DFT results

Crystal; Space group; Case; Functional; Atomic volume [Å³ per atom]; experiment
TaN (tantalum nitride); P6₃/mmc, no. 194; -; PET-OMAD-S (machine-learned potential); 10; volume = 9.89 Å³/atom (diffraction)
NiBaS₂; P4/nmm, no. 129; [110] axis strained uniaxially by +2%; vdW-DF2; 24; unstrained NiBaS2 (P4/nmm): volume = 21.82 Å³/atom (diffraction)
L12 Fe3Pt; Pm-3m; -1% uniaxial strain along [001]; MEAM (force field); 13; unstrained Fe3Pt (Pm-3m): volume = 12.97 Å³/atom (diffraction)
VO₂ (vanadium dioxide); I4/mmm, no. 139; -; PBE; 11; VO2 (P21/c): volume = 9.79 Å³/atom (diffraction)
RuAl; R3̄m, no. 166; -; LDA; 13; RuAl (Pm-3m): volume = 13.39 Å³/atom (diffraction)
Ti₂ZrBa₃O₉; Pmm2, no. 25; P = 10 GPa; PBEsol; 13; -
Sn₈CuAu; C222, no. 21; -; PBE; 26; -
AlInO₃; R3, no. 146; -; PBEsol; 11; -
AlInSc₂N₄; P2/m, no. 10; -; PET-OMAD-S (machine-learned potential); 11; -
NiPtFeMn; Pmmm, no. 47; -; SevenNet-l3i5 (machine-learned potential); 13; -
chalcopyrite magnesium silicon nitride; -; [001] axis strained uniaxially by -1.6%; PET-OMAD-S (machine-learned potential); 11; -
AgInNb2O7; I-4m2; at 2.5 GPa; PBE; 14; -